DFT results

r2SCAN gives InScSi2O7 (Imma, #74) an elastic Debye temperature of 792.4 K.
LDA predicts that Hg2Cu3NaGe2S8 (C2, #5) (remark: doubtful: it includes the strain energy of another functional's geometry) has an energy of mixing from Na2HgGeS4 and Cu2HgGeS4 in the I-42m structure of 18.98 meV/atom.
r2SCAN gives the (001) ZrCuF6 surface (C2/m, #12) (slab thickness = 8.3 Å) a surface energy of 0.20 J/m2.
PBEsol gives the (101) surface of Ti5ZnSb2 (I4/mcm) (4.6 Å film) a density of states within about 0.2 eV of the Fermi level of 1.344 states/eV per atom.
PBEsol+DMFT predicts that B2 RhSm has a largest lasting moment of a d shell in the paramagnet of 0.099 μB and a largest instantaneous moment of a d shell of 1.199 μB.
PBEsol predicts that a Te(Nb) center in M-NbYO4 (sublattice concentration 1/8) has a calculated widest gap near the Fermi level of 1.648 eV and a calculated gap between filled and empty levels of 0.224 eV. In the lab, undoped NbYO4 (C2/c) shows a band gap of 4.4 eV (transmittance).
AM05 gives a S(O) center (site 3 of 3) in CrLa2O6 (C2/c, #15) (sublattice concentration 1/24) (remark: doubtful: it includes the strain energy of another functional's geometry) a substitution energy of 3.63 eV.
PET-OMat-S (machine-learned potential) predicts that Sn3Ag12Sb (Fmm2, #42) has a transverse speed of sound in a polycrystal of 1.359 km/s and an elastic Debye temperature of 169.8 K.
r2SCAN gives In2Ga3P5 (Imm2) a hole mass (harmonic mean over directions) of 0.244 m_e.
r2SCAN predicts that ZnAu3Y3Mg2 (Amm2, #38) has a volume of 21.9 Å³/atom.
HSE03 predicts that the (10-10) NiSn2F6 surface (P-3, #147) (slab thickness = 15.2 Å) has an electron affinity of 2.80 eV.
PBEsol gives MgPbAsO4F (C2/c, #15) a hole mass (harmonic mean over directions) of 1.779 m_e.